When a neutral missing P atom (Va_P) in FO₄PV (P1̄, triclinic) (28 atoms per supercell) is calculated with PBEsol, the total spin moment per cell is 1 μ_B and the maximum local spin moment is 0.157 μ_B.

When a neutral missing Ba atom (v_Ba) (20-fold site) in intermetallic Ba₃Pt₇Cu₂ (R3̄m, rhombohedral) (36 atoms per supercell) is calculated with PBEsol, the density of states N(E) averaged over approximately EF ± 0.4 eV is 0.471 states/eV per atom.

When the (101) surface of VW4Si3 (I4/mcm) (10.7 Å film) is calculated with r2SCAN, the E_vac − EF is 4.51 eV.

We ran r2SCAN on a (110) slab of Ba₂Zr₃O₈ (barium zirconium oxide) (C2/m, monoclinic) (thickness t = 5.7 Å) and found that its surface energy σ is 0.91 J/m2.

We ran PBEsol on EuMn₂As₂ (europium manganese arsenide) (P3̄m1, trigonal) and found that its lattice constant a is 4.044 Å and its lattice parameter c is 6.906 Å. When EuMn2As2 (P-3m1) is measured, a = 4.285, c = 7.222 Å (trigonal CaAl2Si2-type, 300 K, hexagonal setting, powder XRD).

When KNaLi₂S₂ (potassium sodium lithium sulfide) (P4mm, tetragonal) is calculated with HISS, the calculated widest band gap in the vicinity of the Fermi level is 4.276 eV and the calculated electronic gap between occupied and empty levels is 4.276 eV.

When a (112̄0) slab of intermetallic Ru₃Ir₂Ni (P3m1, trigonal) (thickness t = 4.0 Å) is calculated with r2SCAN, the surface energy σ is 3.14 J/m2.

When Mg substituting for Al (Mg_Al) in D03 AlCu₃ (1-in-8 replacement) is calculated with PBEsol (remark: doubtful), the substitution energy is 0.55 eV.

When Cl substituting for I (Cl_I) in AcIO₂Sr (I4mm, tetragonal) (20% Cl substitution) is calculated with PBEsol, the calculated widest band gap in the vicinity of the Fermi level is 2.984 eV and the calculated electronic gap between occupied and empty levels is 2.984 eV.

When As₄CoP₄Rh₃ (P1, triclinic) is calculated with PBEsol, the atomic volume is 15.5 Å3/atom.

We ran r2SCAN+SOC on a (100) slab of intermetallic Ba₃Pd₄Zn₄ (I4̄3m, cubic) (thickness t = 7.9 Å) and found that its density of states N(E) averaged over approximately EF ± 0.2 eV is 0.475 states/eV per atom.

When a slab model of the (100) surface of intermetallic CaMgPt₂Al (~10 Å thick, outermost Al replaced by Ga) is calculated with PBEsol, the average nearest-neighbor distance is 2.619 Å, the thickness between the outermost atoms is 8.487 Å and the minimum distance d_min from a substitution site to any atom in the rest of the slab is 2.465 Å.

We ran TM on TaNi (P4/nmm) and found that its calculated energy band gap is 0.00 eV.

When S₆Sn₂Te (P3̄1m, trigonal) is calculated with r2SCAN+D3(BJ), the CBM effective mass is 0.58 mₑ.

When Bi substituting for Te (Bi_Te) in Cd₃HgTe₄ (cadmium mercury telluride) (I4̄2m, tetragonal) (1-in-16 replacement) is calculated with PBEsol (remark: doubtful), the total spin moment per cell is 0.255 μ_B and the maximum local spin moment is 0.057 μ_B.

When the (11-20) surface of CoNiCu6 (P3m1) (3.7 Å film) is calculated with r2SCAN, the magnetic moment is 0.32 μ_B/atom.